Simulation summary

When F⁻-mediated Si–Si scission of SiH2(OH)-Si(SiH3)(GeH3)2 (a cluster representing SiGe) in aqueous medium (3 additional explicit H₂O, etchant at 1 mol L⁻¹, associative reaction path) is calculated with ωB97M-V/SMD//B3LYP-D4 (remark: this method missed its lab check), the ΔG‡ at 25 °C (maximum rise in G from the reactants or any prior minimum) is 48.8 kJ/mol, the log10 of the reaction rate per bond in 1/s from the Eyring equation at 25 °C with 1 M etchant is 4.2 and the decimal logarithm of the second-order Eyring rate coefficient per bond in dm³ mol⁻¹ s⁻¹ at 25 °C and infinite dilution is 4.2.
We ran CCSD(T) with measured sublimation enthalpies and rev-vdW-DF2's formation energy of the solid on the reaction 3 Rh(C2H4)2Cp(g) + 4 SiH3CH3(g) → Rh3Si4(s) + 3 CpH(g) + 8 C2H4(g) + 13/2 H2(g) and found that its ΔH(298 K) of reaction is -1.97 eV.
We ran LDA on wurtzite AlN doped with 33.3% La on the cation sites ((0001) film, biaxial strain ε = +3%, one Al32La16N48 quasirandom cell, no domain walls) (remark: not checked against measurements) and found that its piezoelectric stress constant e33 is 1.64 C/m2, its piezoelectric stress constant e31 is -0.74 C/m2, its piezoelectric stress constant e15 is -0.62 C/m2 and its e31,f is -1.49 C/m2.
We ran LC-ωPBE on a Ga dangling bond (backed by three N) near the interface of Si3N4 on the polar faces of Al0.25Ga0.75N (0.6 Å into the Al0.25Ga0.75N from interface 1, the metal face, (0001), of Al0.25Ga0.75N against Si3N4, total charge 0, reaction: Ga• + H2 → Ga-H + H) (remark: one path at one site in one model; the released atom ends up bonded, not free; an end point may not be fully relaxed; more than one step, with one saddle converged; not checked against measurements) and found that its activation energy for the reverse reaction, E_a,r is 0.16 eV.
We ran HSE06 + Boltzmann transport with a constant mean free path on Ta2Se8I (space group #97) (r2SCAN-relaxed structure) (remark: not checked against measurements; without dispersion, so weakly bound layers or chains may lie too far apart; this method found a gap on its coarse mesh, which may be false) and found that its orbital MR (B ⊥ I, Bλ = 100 T nm, three-axis average) is 4.5 %, its orbital MR (B ⊥ I, Bλ = 1000 T nm, three-axis average) is 51 %, its ordinary (orbital) longitudinal magnetoresistance averaged over three axes at a field–mean-free-path product of 100 T nm is 4.2 % and its ordinary (orbital) longitudinal magnetoresistance averaged over three axes at a field–mean-free-path product of 1000 T nm is 61 %.
We ran r²SCAN+rVV10 on EtOH adsorbed on fluorinated monoclinic HfO2(-111), with 18.3 F per nm² (coverage 0.76 per nm², intact) (remark: the surface is metastable, as it has a lower form; a bond of the surface opens) and found that its surface deformation energy is 0.69 eV, its adsorbate contribution to the deformation energy is 0.08 eV, its interaction energy of adsorbate and substrate frozen in their adsorbed geometries is -2.22 eV and its dispersion component of the adsorption energy from the nonlocal correlation functional is -0.31 eV.
Measurements on YPdAl (P-62m) find a = 7.22, c = 3.943 Å (300 K, X-ray powder diffraction). When hexagonal YPdAl is calculated with r2SCAN, the a-axis length is 7.167 Å and the unit-cell edge length c is 4.020 Å.
When the reaction Si-H* + InMe3 → Si-InMe2* + CH4 (ligand exchange on a hydrogen-ended surface) on Si(100) (2×1) surface with two H per dimer, one on each dimer atom (slab model with a 1.18 nm² lateral cell) is calculated with rev-vdW-DF2//r²SCAN+rVV10 (remark: not checked against measurements), the reactant adsorption energy (negative if bound) is -0.44 eV, the energy of the separated products relative to the separated reactants is -1.20 eV, the energy of the adsorbed products relative to the separated reactants, before desorption is -1.34 eV and the E_des of the gaseous product is 0.14 eV.
We ran RPBE//rev-vdW-DF2 on the reaction CH3CH2OH* → CH2CH2OH* + H* on Rh(111) precovered with 9.9 CO per nm² (1.01 nm² cell) (remark: not checked against measurements) and found that its ΔE_r (each adsorbed species calculated separately) is 1.31 eV.
We ran r²SCAN with HSE06 band edges on Ta on Cu's site in Cu2O (space group Pn-3m) (remark: an unsure finite-size correction; such peaks were too low in GaN) and found that its emission maximum assuming radiative electron capture by a center of charge +3 is 1.24 eV.
When Ru(0001)-supported Ni6 cluster (non-reacted adsorption configuration) is calculated with r²SCAN+rVV10 (remark: this method missed its lab check), the energy of the heaped or upright form less the flat-lying form is 1.31 eV.
When an O atom (neighbours Zn at 1.90 Å (which has 4 O), In at 2.07 Å (4 O), In at 2.08 Å (5 O); 2.93 Å from the defect) at interstitial H (charge -1; as H on metal; nearest metals In at 1.8 Å, Ga at 3.0 Å, Ga at 3.0 Å, In at 3.0 Å and Zn at 3.1 Å) in low-density amorphous structure of InGaZnO4 at 4.75 grams per cubic centimetre is calculated with HSE06 on r²SCAN geometries (remark: such values missed their lab check; a learned potential made the glass; usually not the lowest form at this charge), the ¹⁷O quadrupolar coupling constant C_Q is 3.94 MHz and the EFG tensor asymmetry is 0.58.
When Ru on Al's site in Ru2Al3 (space group I4/mmm) (the 4e Al site) is calculated with r²SCAN + defect scattering theory (remark: not checked against measurements; it's magnetic in only some functionals), the average residual resistivity per at.% over crystal directions, dilute limit is 65.5 μΩ cm per at.%, the dilute-limit defect resistivity per at.% for current along a is 29.5 μΩ cm per at.% and the residual resistivity increase per at.% of defects along [001], dilute limit is 138 μΩ cm per at.%.
We ran transition-state theory on rev-vdW-DF2//r²SCAN+rVV10 on the reaction O-H* + Ru(EtCp)(dmpd) → O-Ru(dmpd)* + EtCpH (Ru(EtCp)(dmpd) = (2,4-dimethylpentadienyl)(ethylcyclopentadienyl)ruthenium) on amorphous SiO2 with a methylated surface, used as a model of SiOCH, having 2.8 Si-CH3 and 1.4 OH per square nanometer (cell footprint 1.45 nm², gas pressure set to 10 Pa) (remark: this method missed its lab check on sticking probabilities; one patch of a glass that a learned potential made; the slab may have a lower form; with estimated vibrations) and found that its log10[k(250 °C)/s⁻¹] for the adsorbed precursor state reacting is -2.5.
When wurtzite AlN with Zn on 25% of the cation sites and Ta on 12.5% of the cation sites (stress-free, one quasi-random Al30Zn12Ta6N48 cell, lowest unconstrained path found for polarization reversal in 48 formula units) is calculated with HSE06 on r²SCAN+rVV10 geometries, the theoretical band gap (at the transition state) is 2.5 eV.
When the reaction [C4H9O3P]H* + MoO2Cl2 → [C4H9O3P]MoOCl2(OH)* at a full inhibitor layer of butylphosphonic acid (bound by BuPO3H2 → PC4H10O3* + ½ H2; 5.4 per nm²), less one molecule per cell, on clean W(110) surface (cell footprint 1.48 nm², gas pressure set to 10 Pa) is calculated with transition-state theory on r²SCAN+rVV10 (remark: not checked against measurements; from a constrained structure, not a true saddle; its electronic state is in doubt; other bonds change too; the reference layer relaxed to a lower form; the top may be a constrained point on the way into the layer; with estimated vibrations), the log10 of the back-reaction rate constant in s⁻¹ at 400 °C is -2.7.